Measurements on GeP (C2/m) find a band gap of 0.9 eV. According to LDA, tetragonal GeP (I4mm) has a calculated band gap of 0.0 eV.
According to PBEsol+SOC, Ni$_{3}$Bi (Pm$\bar{3}$m) has a calculated band gap of 0.0 eV.
According to HSE06, Ge$_{2}$SnPbC$_{2}$ (Imm2) (superlattice with 1/1 periodicity) has a calculated band gap of 0.0 eV.
At the HSE06 level, K2ScInO4 (P-3m1) (1 + 1 superlattice) shows a calculated band gap of 4.2 eV.
At the r2SCAN level, AgCuCdSnS$_{4}$ (I$\bar{4}$) shows a calculated band gap of 0.4 eV.
According to vdW-DF-cx, La$_{2}$Ir$_{2}$AlGa$_{2}$ (Cm) has a calculated band gap of 0.0 eV.
At the TPSS level, MoRuSi (P$\bar{6}$m2) shows a calculated band gap of 0.0 eV.
At the r2SCAN+D3(BJ) level, Sr2Ag2Bi2Se3S3 (P-1) (2 + 2 superlattice) shows a calculated band gap of 1.2 eV.